Calculated properties

With MACE-MPA-0 (machine-learned potential), we obtain for ZnCuMn4O8 (F-43m) a V/N of 11.2 Å3/atom.

With DFT-PBEsol, we obtain for NiMn (No. 123) (+0.75% uniaxial strain along [001]) a V/N of 11.0 Å3/atom. As measured, unstrained NiMn (P4/mmm) has a volume of 11.89 Å³/atom (diffraction).

Calculations on Ti₂CN (No. 164) (+0.75% uniaxial strain along [0001]) with GFN1-xTB (tight binding) yield a V/N of 9.7 Å3/atom.

With SCAN, we obtain for PtNiGeSi (No. 6) (at 15 GPa) a V/N of 13.0 Å3/atom.

Calculations on PbCdTe2 (P3m1) (at 2 GPa) with DFT (LDA) yield a V/N of 35.6 Å3/atom.

With DFT-PBE, we obtain for alpha-Si₃N₄ a V/N of 10.8 Å3/atom. When it is measured, the volume is 10.49 Å³/atom (diffraction).

Calculations on Ge (Ia-3) (+3% biaxial strain in the (110) plane) with GFN1-xTB (tight binding) yield a V/N of 23.5 Å3/atom. In experiments on unstrained Ge (Fd-3m), the volume is 22.64 Å³/atom (298 K, diffraction).

Calculations on Sn₂Ge₃Se₃Te₂ (No. 160) with DFT-PBE yield a V/N of 27.7 Å3/atom.

With DFT-PBEsol, we obtain for TaMoN₂ (No. 164) (-0.8% biaxial strain in the (10-10) plane) a V/N of 10.1 Å3/atom.

Calculations on FePtNi6 (Pmm2) with DFT-PBEsol yield a V/N of 11.2 Å3/atom.

With DFT-PBEsol, we obtain for NbRu₂Co (No. 123) a V/N of 13.4 Å3/atom.

Calculations on Fe₄N (No. 221) with DFT (LDA) yield a V/N of 9.7 Å3/atom. As measured, Fe4N (P-43m) has a volume of 10.89 Å³/atom (diffraction).

With DFT-PBEsol, we obtain for spinel Ni₂GeO₄ (no spin) a V/N of 9.8 Å3/atom.

Calculations on Ge₂N₂O (No. 44) (-1.5% uniaxial strain along [010]) with PET-MAD-S 1.6 (machine-learned potential) yield a V/N of 13.7 Å3/atom. In experiments on unstrained Ge2N2O (Cmc21), the volume is 13.68 Å³/atom (diffraction).

Calculations on ZnBiF₆ (No. 148) (-2.4% uniaxial strain along [0001]) with PET-MAD-S 1.6 (machine-learned potential) (remark: doubtful: it relaxed to a cell whose proportions differ from the given one's by over 8%) yield a V/N of 14.7 Å3/atom.

Calculations on PbAl₂TiO₆ (No. 121) with PBEsol+U yield a V/N of 10.1 Å3/atom.

With DFT-PBEsol, we obtain for GaAlN₂ (No. 26) a V/N of 10.9 Å3/atom.

Calculations on ErNi4Ag (F-43m) with DFT-PBEsol yield a V/N of 13.4 Å3/atom.

Calculations on SnSi₃CGe₃ (No. 8) with GFN1-xTB (tight binding) yield a V/N of 20.2 Å3/atom.

Calculations on Ga2AsN (Cm) with PET-OMAD-S (machine-learned potential) yield a V/N of 16.1 Å3/atom.

With PBE+D3(BJ), we obtain for S (No. 221) a V/N of 16.5 Å3/atom. When S (Fddd) is measured, the volume is 25.76 Å³/atom (298 K, diffraction).

Calculations on ZrMoN2 (R-3m) with DFT-PBE yield a V/N of 11.1 Å3/atom.

Calculations on TaW₂SiGe₅ (No. 8) with PET-MAD-S 1.6 (machine-learned potential) yield a V/N of 15.1 Å3/atom.

With DFT-PBE, we obtain for MgSn₃ (No. 194) a V/N of 26.2 Å3/atom.

With DFT-PBE, we obtain for Rb₅LiSe₃ (No. 189) (at 2 GPa) a V/N of 35.7 Å3/atom.

Calculations on Ag₆SiCrO₈ (No. 146) with PET-OMat-S (machine-learned potential) yield a V/N of 15.3 Å3/atom.

Calculations on B₂NP (No. 187) with r2SCAN+rVV10 yield a V/N of 12.4 Å3/atom.

With DFT-PBEsol, we obtain for ferroelectric LiNbO₃ (-1.5% biaxial strain in the (11-20) plane) a V/N of 10.3 Å3/atom. As measured, unstrained LiNbO3 (R3c) has a volume of 10.63 Å³/atom (293 K, diffraction).

Calculations on NbCoAl₂ (No. 123) with PET-OMat-S (machine-learned potential) yield a V/N of 14.6 Å3/atom.

Calculations on HfZrC₂ (No. 166) with MACE-MPA-0 (machine-learned potential) yield a V/N of 12.9 Å3/atom.

With DFT-PBE, we obtain for hexagonal Ni₂In (No. 194) a V/N of 14.2 Å3/atom. As measured, Ni2In (P63/mmc) has a volume of 13.56 Å³/atom (diffraction).

Calculations on Janus SnSSe (No. 156) with PBE+D3(BJ) yield a V/N of 23.9 Å3/atom.